Computed values

Task: estimate the PBEsol result for a tellurium atom occupying a bromine lattice site in ordered KCl0.75Br0.25 in R-3m (1 of 4 replaced).
Answer: net spin magnetic moment per cell 1 μB

Q: What does HSE06@PBE give for a thin (0001)-oriented layer of SrCd2P2 (~15 Å thick, indexed on the ordered crystal's axes)?
A: The ionization potential is 4.62 eV.

Q: What does PET-OMat-S (machine-learned potential) give for a neutral native bromine interstitial in ordered LiCl0.75Br0.25 in C2/m (+3% equibiaxial strain in (001) ∥ cubic {311}, supercell size: 32 atoms, pure elemental reservoirs)?
A: The defect formation energy is 2.17 eV.

Task: estimate the SevenNet-l3i5 (machine-learned potential) result for Fe2PdPt5 in Fmmm.
Answer: B0 232 GPa

Task: estimate the PBE+D3(BJ) result for a (11-20)-oriented surface of Ga2AlPAs2 in P3m1 (5.9 Å thick film) (remark: doubtful: it includes the strain energy of another functional's geometry).
Answer: γ_surf 0.95 J/m^2

Q: What does r2SCAN give for TiSi3O8 in Immm?
A: The ΔEf is -2.95 eV per atom.

Q: What does PBEsol give for zircon-type scandium phosphate in I41/amd?
A: The theoretical Eg is 4.68 eV.
Measurements on it find an optical gap of 7.5 eV (powder, exciton peak in VUV luminescence excitation spectrum).

Q: What does PBEsol give for the (111) surface of Sc3Al in Pm-3m (5.1 Å film)?
A: The work function φ is 3.81 eV.

Q: What does MACE-MPA-0 (machine-learned potential) give for NaLiTaNbS6 in R3?
A: The second-order elastic constant C11 is 60.74 GPa, the second-order elastic constant C12 is 37.20 GPa, the second-order elastic constant C13 is 28.17 GPa, the second-order elastic constant C33 is 71.94 GPa, the second-order elastic constant C44 is -10.01 GPa and the maximum zone-centre phonon frequency ω_max of the modelled cell is 438.7 cm-1.

Q: What does LDA give for a (001)-oriented surface of C54 titanium disilicide in Fddd (4.3 Å thick film)?
A: The density of states within about 0.2 eV of the Fermi energy is 0.801 states/eV per atom.

Q: What does PBEsol give for CsRb5O6 in Imm2?
A: The longitudinal sound speed in the polycrystalline material is 3.194 km/s, the polycrystalline shear wave velocity is 1.567 km/s and the θD from the mean sound velocity is 186.1 K.

Task: estimate the PET-OMat-S+D3(BJ) (machine-learned potential) result for ordered AlTe0.5Se0.5 in R3m.
Answer: ΔEf -0.43 eV per atom

Task: estimate the PW91 result for a (11-20)-oriented surface of FeCoNi in P3m1 (5.0 Å thick film).
Answer: magnetic moment 1.79 μB per atom

Task: estimate the PBEsol result for the (100) surface of Ga2Al3Sb5 in C2 (14.6 Å film).
Answer: ionization potential 4.57 eV

Task: estimate the PBE result for a (11-20)-oriented surface of Y2SSe2 in P-6m2 (4.4 Å thick film).
Answer: CBM depth below vacuum 3.96 eV

Task: estimate the r2SCAN result for V2AlGaO6 in R3.
Answer: magnetic moment 0.40 μB per atom